Computed values

PW91 run on Mg5ZnO6 (#12), (100) slab, 13.6 Å film finished: calculated energy gap = 1.8 eV
PBE+D3(BJ) run on Cd3HgZnTe5 (#8), (010) slab, 6.8 Å film (remark: doubtful: it includes the strain energy of another functional's geometry) finished: surface energy γ = 0.4 J m⁻²
r²SCAN run on PtSeTe (#156), neutral Te on the Pt site (Te_Pt), 27-atom cell, from the pure elements (remark: doubtful: it includes the strain energy of another functional's geometry) finished: E_form = 2.3 eV
GGA-PBEsol run on GaAl3N4 (P-43m), C substituting for N, 6.25% C finished: calculated largest energy gap near the Fermi level = 2.530 eV, calculated HOMO-LUMO gap = 0.000 eV [experiment: Al0.75Ga0.25N (alloy, wurtzite, P63mc): band gap 5.25 eV (film, 300 K, deep-UV photoluminescence)]
DFT-LDA run on MgZn3O4 (#156) finished: E_form = -2.0 eV atom⁻¹
RPBE run on trigonal potassium hexafluorogermanate (remark: doubtful: it includes the strain energy of another functional's geometry) finished: E_form = -2.7 eV atom⁻¹ [experiment: formation enthalpy -2603 kJ/mol, or -2.998 eV/atom (298 K)]
GGA-PBE run on rock-salt yttrium arsenide (#225) finished: E_form = -1.6 eV atom⁻¹ [experiment: formation enthalpy -77.4 kcal/mol, or -1.68 eV/atom (NaCl structure)]
r²SCAN run on HfZr3C4 (#221), Ti substitutional on Zr (Ti_Zr), 1 in 12 finished: a-axis lattice constant = 4.673 Å, mean distance between the dopant and its 6 nearest neighbours = 2.288 Å, volume change per atom = -1.308 %
GGA-PBE run on KNiFeAs2 (#119), (100) slab, 7.6 Å film (remark: doubtful) finished: N(E) within ~0.2 eV of EF = 0.588 states/eV per atom
GGA-PBEsol run on RuRh (#166), neutral Rh on the Ru site (Rh_Ru), 32-atom cell finished: mean radial shift ⟨Δr⟩ of the defect's first neighbours (negative if inward) = 0.007 Å, maximum atomic displacement in the host lattice = 0.009 Å
PET-OMAD-S (machine-learned potential) run on Zr4C3N (#166) finished: E_form = -1.2 eV atom⁻¹
DFT-LDA run on Ba3W2O9 (#167), K substitutional on Ba (K_Ba), 1 in 6 finished: calculated largest energy gap near the Fermi level = 3.475 eV, calculated HOMO-LUMO gap = 0.000 eV
GGA-PBE run on LuZrAu4 (#12) finished: E_form = -0.7 eV atom⁻¹
GGA-PBE run on low cristobalite (silica), neutral H interstitial (H_i), 24-atom cell finished: maximum atomic displacement in the host lattice = 0.033 Å
HSE06@PBE run on MgCd2HgSe4 (#8), (010) slab, 4.3 Å film finished: ionisation energy = 6.3 eV
GGA-PBEsol run on MgAl (Fd-3m), (001) surface, 8.5 Å film finished: surface energy γ = 0.9 J m⁻²